Computed values

trigonal ZnAl₂SnO₆ [#164] / HSE06+D3(BJ) / calculated lowest direct bandgap 0.527 eV
orthorhombic BaPbTi₂O₆ [#25] / DD-RSH-CAM / calculated lowest direct bandgap 4.427 eV
trigonal ZrSn₂S₂Se₄ [#156] / HSE12s / calculated lowest direct bandgap 1.579 eV
tetragonal K₂Mg₂PSb [#99] / evGW0@r2SCAN / calculated lowest direct bandgap 2.344 eV
Ga2AlN3 [P3m1] / QSGW / calculated lowest direct bandgap 4.534 eV [experiment: Ga2AlN3 (alloy, P63mc): band gap 4.09 eV (film, photoluminescence peak)]
tetragonal CuPN₂ [#122], uniaxially strained by +2.4% along [001], zero transverse strain / HSE06 / calculated lowest direct bandgap 3.821 eV
YSH [P-6m2], +1.6% biaxial strain in the (11-20) plane, other dimensions held / mBJ / calculated lowest direct bandgap 2.920 eV
orthorhombic SrCuH₃ [#36], at a pressure of 2.5 GPa / WC / calculated lowest direct bandgap 0.996 eV
cubic CsK₂As [#225] / PBE0 / calculated lowest direct bandgap 2.074 eV
hexagonal Lu₂CN₂O₂ [#194] / revPBE0 / calculated lowest direct bandgap 6.067 eV
monoclinic RuP₄ [#14], in the CdP₄ lattice / HSE06@PBE / calculated lowest direct bandgap 1.427 eV [experiment: unstrained RuP4 (r, CdP4 type, P21/c): band gap 0.38 eV (powder, 300 to 500 K, thermal gap, twice the resistivity activation energy, resistivity vs temperature)]
KGaGeS4 [I-4] / HSE06 / calculated lowest direct bandgap 3.973 eV / G_H 14.09 GPa / aggregate Young's modulus Y (VRH) 35.59 GPa / elastic tensor component C11 54.01 GPa / elastic tensor component C12 13.49 GPa / elastic tensor component C13 16.53 GPa
rhombohedral Al₇As₅Sb₂ [#160] / HISS / calculated lowest direct bandgap 1.777 eV / direction-averaged hole mass m_h (harmonic mean) 0.311 mₑ
2H-WTe₂ [#194] / HSE06 / calculated lowest direct bandgap 1.337 eV
Cs3Rb2CuSb2 [R-3m], +1.5% shear strain between [0001] and [11-20] / GLLB-SC / calculated lowest direct bandgap 3.014 eV
LiMgN [F-43m] / SCAN0 / calculated lowest direct bandgap 4.794 eV [experiment: LiMgN (alloy, Fm-3m): band gap 3.2 eV (photoacoustic spectroscopy)]
LuH2O2Cl [P21/m] / HSE06 / calculated lowest direct bandgap 6.405 eV
orthorhombic LaBrI₂ [#63], biaxially strained by +3% in the (010) plane / B3PW91 / calculated lowest direct bandgap 4.009 eV
orthorhombic HfSH₂ [#31] / GW (G₀W₀@HSE06) / calculated lowest direct bandgap 1.030 eV
monoclinic Sn₂GeSiO₈ [#12] / HSE06 / calculated lowest direct bandgap 3.412 eV
ZnO [F-43m], +1.6% biaxial strain in the (110) plane / r2SCAN0 / calculated lowest direct bandgap 3.286 eV [experiment: unstrained ZnO (zinc blende, F-43m): band gap 3.27 eV]
orthorhombic BaAu₂SiSe₄ [#23] / r2SCAN+D3(BJ) / calculated lowest direct bandgap 1.395 eV
rhombohedral Ag₃TaSSe₃ [#160], biaxially strained by -1.5% in the (0001) plane / DD-RSH-CAM / calculated lowest direct bandgap 3.685 eV
monoclinic Ag₃ZrF₇ [#8], in the Ag₃TiF₇ lattice / HSE06 / calculated lowest direct bandgap 3.416 eV